{"compound": "C₃CdHfN₆", "space_group": "P6̄c2, #188", "method": "r2SCAN", "crystal density [g/cc]": 4.19, "energy relative to the most stable decomposition products [meV/atom]": 62, "E_coh per atom [eV per atom]": 5.72}
{"compound": "Ca₃Cu₂NaO₆", "space_group": "Cm, #8", "method": "r2SCAN+rVV10, from the optical spectrum", "free-carrier plasma frequency ω_p [eV]": 2.89}
{"compound": "ScTe₂Zr", "space_group": "P3̄m1, #164", "method": "r2SCAN+rVV10", "crystal density [g/cc]": 6.65, "E_coh per atom [eV per atom]": 4.93, "DOS at the Fermi level [per eV per atom]": 0.832}
{"compound": "barberiite (BF₄H₄N)", "system": "gap: G0W0", "method": "the Bethe-Salpeter equation (on r2SCAN's bands)", "BSE binding energy of the lowest singlet exciton [eV]": 1.854, "E(first bright exciton) − E(S_1) [meV]": 627, "energy difference ΔE between the first non-dark singlet state and the lowest singlet state [meV]": 20, "first bright exciton's total oscillator strength [per nm³]": 2.95, "oscillator strength of the first bright exciton along its strongest polarization direction [per nm³]": 8.8, "singlet–triplet energy gap ΔE_ST [meV]": 160.5}
{"compound": "AgSSe", "space_group": "Pmn2₁, #31", "method": "r2SCAN", "net magnetization [μ_B/atom]": 0.00}
{"compound": "Cs2TeO4", "space_group": "Pnma", "method": "r2SCAN+rVV10", "mean atomic volume [Å³/atom]": 22.9}
{"compound": "CeY2O4Cl2", "space_group": "I4/mmm", "method": "HSE06", "computed bandgap [eV]": 3.84}
{"compound": "ScZrN", "space_group": "R3m", "method": "r2SCAN", "crystal density [g/cc]": 5.16, "energy relative to the most stable decomposition products [meV/atom]": 95, "E_coh per atom [eV per atom]": 6.20, "DOS at the Fermi level [per eV per atom]": 0.44}
{"compound": "InO₄V", "space_group": "I4₁/amd, #141", "method": "r2SCAN", "static ε_r": 20.2}
{"compound": "HgInMg", "space_group": "P4mm, #99", "method": "r2SCAN", "E_form [eV per atom]": -0.12}
{"compound": "O₁₃Te₅Y₂", "space_group": "P1̄, #2", "method": "r2SCAN, of the electrons alone, at long wavelengths", "birefringence": 0.101, "RI": 2.069}
{"compound": "NiSi2P3", "space_group": "Cmc21", "method": "r2SCAN", "dω/dP of the highest-frequency Γ-point mode [cm⁻¹ per GPa]": 5.76, "Grüneisen parameter γ of the highest Γ-point mode": 1.29, "Raman pressure coefficient ∂ω/∂p (highest-frequency Raman line) [cm⁻¹ per GPa]": 5.76, "lowest mode Grüneisen parameter among Γ-point phonons above 50 cm⁻¹": -0.84, "bulk modulus B under hydrostatic conditions [GPa]": 114, "highest Γ-point phonon frequency without LO–TO splitting [1/cm]": 509}
{"compound": "Au₃Lu", "space_group": "Pmmn, #59", "method": "r2SCAN", "crystal density [g/cc]": 16.71, "energy relative to the most stable decomposition products [meV/atom]": -8, "E_coh per atom [eV per atom]": 4.39, "DOS at the Fermi level [per eV per atom]": 0.33}
{"compound": "Cu₄Na₃Se₄", "space_group": "P2/m, #10", "system": "wavelength: 633, thickness: 10", "method": "PBEsol", "minimum plasma energy over polarizations [eV]": 0.37, "width of the transparency window above the lowest plasmon [eV]": 0.00, "reflectance at 633 nm [%]": 24, "localised surface plasmon Q factor (−ε_1/ε_2) for 633 nm light": 0.00, "L*": 56, "CIELAB a*": -3}
{"compound": "GeH₄I₃N", "space_group": "R3m, #160", "method": "r2SCAN", "electronic dielectric permittivity ε_el (r2SCAN meta-GGA)": 7.30}
{"compound": "olivine-type Lu₂S₄Zn", "method": "r2SCAN", "net magnetization [μ_B/atom]": 0.00}
{"compound": "H₄MgSr", "space_group": "Cmc2₁, #36", "method": "GW (G0W0 from r2SCAN)", "computed bandgap [eV]": 4.95}
{"compound": "orthorhombic InS", "space_group": "Pnnm, #58", "method": "optB86b-vdW", "net magnetization [μ_B/atom]": 0.00}
{"compound": "NaZn2AlO4", "space_group": "I-42m", "method": "r2SCAN", "E_form [eV per atom]": -2.18}
{"compound": "BaBiGa", "space_group": "P3̄m1, #164", "method": "r2SCAN+rVV10", "crystal density [g/cc]": 6.86, "energy relative to the most stable decomposition products [meV/atom]": 78, "E_coh per atom [eV per atom]": 3.33, "DOS at the Fermi level [per eV per atom]": 0.06}
{"compound": "HoAlSiO", "space_group": "P4/nmm", "method": "PBEsol", "crystal density [g/cc]": 5.85, "DOS at the Fermi level [per eV per atom]": 0.06}
{"compound": "CaF₄Li₂", "space_group": "I4/mmm, #139", "system": "compare: mixture", "method": "RPBE", "V_0 (RPBE) [Å³/atom]": 11.71, "energy of formation E_f at the RPBE level [eV per atom]": -3.224}
{"compound": "α-GaLiO₂", "method": "r2SCAN", "high-frequency relative permittivity": 3.46, "lowest zone-center optical phonon frequency [1/cm]": 213, "highest zone-centre vibrational frequency including the LO shift [1/cm]": 681, "average frequency of the IR-active modes [1/cm]": 300, "experiment": "GaLiO2 (Pna21): electronic permittivity 3.017 (along c, ellipsometry)"}
{"compound": "Re₂TaTi", "space_group": "Fm3̄m, #225", "method": "r2SCAN, fully quasi-harmonic", "orientationally averaged coefficient of linear thermal expansion α_L at 300 K from fully quasiharmonic r²SCAN calculations [ppm/°C]": 5.2}
{"compound": "KOH·H2O", "space_group": "Cm", "method": "r2SCAN+rVV10", "computed bandgap [eV]": 5.15}
{"compound": "Al₂Be₂Y", "space_group": "I4/mmm, #139", "method": "r2SCAN", "ρ_ph(300 K) along the best-conducting direction (r2SCAN) [uOhm cm]": 7.72, "resistivity ratio of the least conductive to the most conductive direction at the r2SCAN level": 1.84, "phonon-limited resistivity at 77 K from the Ziman formula (r2SCAN) [uOhm cm]": 0.69, "relative temperature coefficient of the electron-phonon resistivity, d(ln ρ)/dT, at 300 K [% per K]": 0.448, "r2SCAN Drude scattering time τ at 300 K [fs]": 20.4, "r2SCAN plasma frequency [eV]": 5.13}
{"compound": "Al₂IrRh₂Zn", "space_group": "P4/mmm, #123", "method": "r2SCAN", "mean atomic volume [Å³/atom]": 13.3}
{"compound": "HgLi₈", "space_group": "P3̄1m, #162", "method": "r2SCAN", "mean atomic volume [Å³/atom]": 18.8}
{"compound": "HgRa₄", "space_group": "I4/m, #87", "method": "PBEsol with the coupling to phonons", "Sommerfeld constant γ [mJ/(mol K²)]": 24.77}
{"compound": "As₂SrZn₂", "space_group": "P3̄m1, #164", "method": "r2SCAN with spin-orbit coupling", "spin-orbit split-off energy Δ_SO (r2SCAN) [eV]": 0.287, "spin splitting at the top of the valence band with the r2SCAN meta-GGA [meV]": 0.000, "Rashba spin-orbit coupling strength at the top of the valence band in r2SCAN [eV Å]": 0.00, "CBM spin splitting (r2SCAN) [meV]": 0.000, "r²SCAN conduction-band-edge Rashba constant [eV Å]": 0.00}
{"compound": "I₂Pd₂Te", "space_group": "Cccm, #66", "method": "r2SCAN+rVV10", "mean atomic volume [Å³/atom]": 30.8}
{"compound": "TiW2B4", "space_group": "Immm", "system": "wavelength: 633, thickness: 10", "method": "PBEsol", "ratio of the two largest principal plasma energies (smaller/larger)": 1, "reflectance at 633 nm [%]": 57, "localised surface plasmon Q factor (−ε_1/ε_2) for 633 nm light": 0.20, "L*": 78, "CIELAB a*": 2, "colour coordinate b*": 4}